rev-vdW-DF2 gives PtTe (space group R-3m) a volume of 24.4 Å³ per atom. As measured, it has a volume of 22.65 Å³/atom (diffraction).
r2SCAN gives BCo3YZn (space group No. 191) a calculated density of 7.45 g cm⁻³, an energy relative to competing phases of 48 meV/atom, a cohesive energy E_c of 4.61 eV per atom and an electronic DOS g(E_F) of 0.60 per eV per atom.
r2SCAN+rVV10 gives AgCl6CsSi (space group No. 4) a ΔE_f of -1.49 eV per atom.
r2SCAN gives Co4P (space group No. 114) a maximum local magnetic moment of 1.63 μB, a μ_0M of 1.30 T, an absolute value of the spin polarization at E_F of 65 % and a magnetic energy difference ΔE = E_other − E_FM (lowest-energy other order) of 119 meV per magnetic atom.
r2SCAN predicts that Mn2O6TaV (space group No. 7) has a calculated density of 6.58 g cm⁻³, an energy relative to competing phases of 41 meV/atom and a cohesive energy E_c of 6.13 eV per atom.
r2SCAN predicts that Ti3Co4SnSi2 (space group P3m1) has a calculated band gap E_g of 0.52 eV.
r2SCAN predicts that As2Ni2Sr (space group No. 139) has a calculated density of 6.46 g cm⁻³, an energy relative to competing phases of -10 meV/atom, a cohesive energy E_c of 4.10 eV per atom and an electronic DOS g(E_F) of 0.63 per eV per atom.
r2SCAN predicts that MnNaTe2 (space group No. 227) has a calculated density of 5.16 g cm⁻³, an energy relative to competing phases of 60 meV/atom, a cohesive energy E_c of 2.91 eV per atom and an electronic DOS g(E_F) of 0.52 per eV per atom. In experiments on MnNaTe2 (P3m1), the density is 4.068 g/cm³ (single crystal, X-ray density, single-crystal X-ray diffraction).
r2SCAN predicts that Cs3O2Rb (space group No. 166) has a total magnetic moment per atom of 0.00 Bohr magnetons per atom.
r2SCAN gives LiS2Tb (space group No. 166) (remark: 4f levels left out) a calculated band gap E_g of 2.32 eV.
r2SCAN+U gives O6Re2Si (space group No. 162) a volume of 9.2 Å³ per atom.
r2SCAN+rVV10 predicts that I2O2W (space group No. 62) has a calculated band gap E_g of 0.00 eV.
r2SCAN predicts that AlNbO4 (space group P-421m) has a total magnetic moment per atom of 0.00 Bohr magnetons per atom.
r2SCAN+U gives Cl3TlV (space group No. 221) a volume of 24.6 Å³ per atom.
PBE predicts that Nb3TaTi2 (space group No. 123) (spin-restricted) has a calculated density of 8.65 g cm⁻³, a cohesive energy E_c of 6.55 eV per atom and an electronic DOS g(E_F) of 2.03 per eV per atom.
r2SCAN gives BiCo2GdO6 (space group No. 26) a total magnetic moment per atom of 0.70 Bohr magnetons per atom.
r2SCAN+U+rVV10 predicts that VCl2 (space group P-31c) has a maximum local magnetic moment of 2.46 μB, a μ_0M of 0.00 T and a magnetic energy difference ΔE = E_other − E_FM (lowest-energy other order) of -77 meV per magnetic atom.
r2SCAN predicts that rock-salt CW has a total magnetic moment per atom of 0.00 Bohr magnetons per atom.
r2SCAN+U predicts that spinel Cr2O4Zn has a spin polarisation of the current along its most favourable direction of 0.0 %, a largest altermagnetic splitting between spin-up and spin-down bands of 0.00 eV, a mean altermagnetic band splitting of 0.000 eV and an energy by which the lowest altermagnetic ordering is favored over its best non-AM competitor of -2.2 meV per magnetic atom.
r2SCAN+rVV10 gives Br2NO3Tl3 (space group No. 38) a volume of 22.1 Å³ per atom.
r2SCAN predicts that chalcopyrite BCuSe2 (space group No. 122) has a ΔE_f of -0.19 eV per atom.
r2SCAN gives BeRe2Si3 (space group No. 5) a ΔE_f of -0.38 eV per atom.
r2SCAN+U gives FeKO2 (space group No. 21) a maximum local magnetic moment of 3.70 μB, a μ_0M of 0.00 T and a magnetic energy difference ΔE = E_other − E_FM (lowest-energy other order) of -306 meV per magnetic atom. Experiment gives FeKO2 (Pbca) an ordered moment of 3.91 μB (for Fe).
PBE predicts that BiSnTi6 (space group No. 200) (spin-restricted) has a ΔE_f of -0.20 eV per atom.
r2SCAN+U predicts that Cs3FeO3 (space group C2/m) has a calculated density of 5.08 g cm⁻³.
r2SCAN gives Pt2CuGe (space group I4/mmm) a volume of 14.2 Å³ per atom.
r2SCAN predicts that NaRa2IO6 (space group R-3m) has a calculated density of 7.47 g cm⁻³, an energy relative to competing phases of 40 meV/atom and a cohesive energy E_c of 4.14 eV per atom.
r2SCAN+rVV10 predicts that MgO4TiV (space group No. 91) has a volume of 10.7 Å³ per atom.
r2SCAN predicts that GdGe2Pt2 (space group No. 129) has a calculated band gap E_g of 0.00 eV.
r2SCAN predicts that HoO6RuSr2 (space group No. 14) (remark: 4f moments left out) has a maximum local magnetic moment of 1.60 μB, a μ_0M of 0.00 T and a magnetic energy difference ΔE = E_other − E_FM (lowest-energy other order) of -38 meV per magnetic atom. When it is measured, the ordered moment is 6.66 μB (powder, for Ho, 10 K, neutron diffraction).
r2SCAN linear response predicts that BaLi2O7Os2 (space group No. 139) has a magnon band width W_mag (linear-response method) of 253 meV, a linear-response Curie–Weiss temperature Θ_CW of -847 K and a spin-wave velocity (linear response) of 104.4 km s⁻¹.
r2SCAN+rVV10 with independent particles and HSE06's gap, at 589 nm predicts that Cs2CuS4V (space group No. 70) (gap: HSE06, wavelength: 589, thickness: 500) has an index of refraction at λ = 589 nm (if hν is below the direct bandgap) of 2.42 and a refractive-index anisotropy Δn at 589 nm (when below the direct energy gap) of 0.357.